First-principles data

Task: estimate the PBEsol+D3 result for InAlN2 (space group Pmn21).
Answer: volume 12.6 Å³ per atom

Q: What does PET-OMat-S (machine-learned potential) give for HgNi2Pb (space group P-6m2)?
A: The volume is 18.4 Å³ per atom.

Task: estimate the DFT (PBEsol) result for Cl12CsIn2Li2Rb3 (space group R3m).
Answer: volume 26.5 Å³ per atom

Q: What does DFT (PBEsol) give for GeN4SiSn (space group Cc)?
A: The volume is 11.9 Å³ per atom.

Task: estimate the DFT (PBE) result for orthorhombic perovskite O3RuSr.
Answer: volume 12.4 Å³ per atom
As measured, O3RuSr (Pnma) has a volume of 12.08 Å³/atom (diffraction).

Task: estimate the DFT (PBEsol) result for Be2Cd3S4Te (space group I-4m2).
Answer: volume 21.6 Å³ per atom

Q: What does MACE-MPA-0 (machine-learned potential) give for CuNiAl2 (space group P4/mmm)?
A: The volume is 12.5 Å³ per atom.

Q: What does DFT (PBE) give for K2TaNbO6 (space group Fm-3m)?
A: The volume is 13.0 Å³ per atom.

Q: What does PET-OMAD-S (machine-learned potential) give for SiGe2N4 (space group P21/m)?
A: The volume is 11.7 Å³ per atom.

Q: What does r2SCAN meta-GGA give for CaH2 (space group P42/mnm)?
A: The volume is 15.7 Å³ per atom.
Measurements on CaH2 (Pnma) find a volume of 12.25 Å³/atom (150 K, diffraction).

Task: estimate the r2SCAN+D3(BJ) result for Al8Te3Se3S2 (space group Pm).
Answer: volume 26.4 Å³ per atom

Task: estimate the DFT (PBE) result for GaLiSe2 (space group Cm).
Answer: volume 24.1 Å³ per atom
Experiment gives GaLiSe2 (Pna21) a volume of 22.98 Å³/atom (diffraction).

Q: What does DFT (PBE) give for As4Ga3In2Sb (space group Cm)?
A: The volume is 27.5 Å³ per atom.

Task: estimate the MACE-MPA-0 (machine-learned potential) result for NbO12Sr4TaTi2 (space group I4/mmm).
Answer: volume 13.0 Å³ per atom

Task: estimate the rigid-ion Morse (force field) result for BaCaO6Ti2 (space group P4/mmm).
Answer: volume 12.1 Å³ per atom

Task: estimate the PET-OMat-S (machine-learned potential) result for BiGe2Sb3Se8 (space group Cm).
Answer: volume 29.2 Å³ per atom

Task: estimate the DFT (PBEsol) result for Al3As2Sb (space group P3m1).
Answer: volume 25.0 Å³ per atom

Q: What does DFT (PBEsol) give for rock salt CZr (space group Fm-3m)?
A: The volume is 12.7 Å³ per atom.
As measured, CZr (Fm-3m) has a volume of 12.98 Å³/atom (298 K, diffraction).

Task: estimate the DFT-LDA result for AlN (space group P-6m2) (remark: doubtful: it relaxed to a cell whose proportions differ from the given one's by over 8%).
Answer: volume 11.1 Å³ per atom
Measurements on AlN (P63mc) find a volume of 10.43 Å³/atom (diffraction).

Q: What does optB86b-vdW give for CdI2-type HfS2?
A: The volume is 22.0 Å³ per atom.

Task: estimate the MACE-MPA-0 (machine-learned potential) result for C3Ga2InTl3 (space group P-62m) (remark: doubtful: it relaxed to a cell whose proportions differ from the given one's by over 8%).
Answer: volume 19.9 Å³ per atom

Q: What does PBE+U give for CdTiO3 (space group R3c)?
A: The volume is 11.7 Å³ per atom.
Experimentally, CdTiO3 (Pna21) has a volume of 11.03 Å³/atom (diffraction).

Q: What does MACE-MPA-0 (machine-learned potential) give for NaNbO3 (space group R3c)?
A: The volume is 12.6 Å³ per atom.
Measurements on NaNbO3 (R3c) find a volume of 11.93 Å³/atom (84 K, diffraction).

Q: What does MACE-MPA-0 (machine-learned potential) give for PtPdGeSi (space group Pmn21)?
A: The volume is 15.8 Å³ per atom.

Q: What does DFT (PBE) give for Sn4S5TeSe2 (space group Cm)?
A: The volume is 26.7 Å³ per atom.

Task: estimate the PW91 result for AsP (space group R3m).
Answer: volume 20.0 Å³ per atom

Task: estimate the DFT (PBEsol) result for GdPt3 (space group Pm-3m).
Answer: volume 17.0 Å³ per atom
As measured, GdPt3 (Pm-3m) has a volume of 17.12 Å³/atom (diffraction).

Q: What does r2SCAN meta-GGA give for BaNbO6Sb (space group P312)?
A: The volume is 15.8 Å³ per atom.

Q: What does PBE+D3(BJ) give for Hf2S3Se3Sn (space group Cm)?
A: The volume is 23.5 Å³ per atom.

Task: estimate the GFN1-xTB (tight binding) result for Al3As3GaP (space group Pm).
Answer: volume 22.0 Å³ per atom

Task: estimate the DFT (PBEsol) result for Ca3La5Sr6 (space group Pm).
Answer: volume 42.0 Å³ per atom

Q: What does PET-OMat-S (machine-learned potential) give for Al2CeGa2 (space group I4/mmm)?
A: The volume is 19.8 Å³ per atom.